Simulation summary

## rhombohedral lanthanum ferrite in R-3c, biaxially strained by +2.4% in the (0001) plane
vdW-DF-C09 results
density of states within about 0.2 eV of the Fermi energy: 0.584 states/eV per atom
spin polarisation in the vicinity of the Fermi level: -51.29 %
max. atomic spin moment m_s: 3.226 μB
measured: LaFeO3 (Pnma): ordered moment = 4.4 μB (for Fe, at 110 K, by neutron diffraction, on a polycrystal)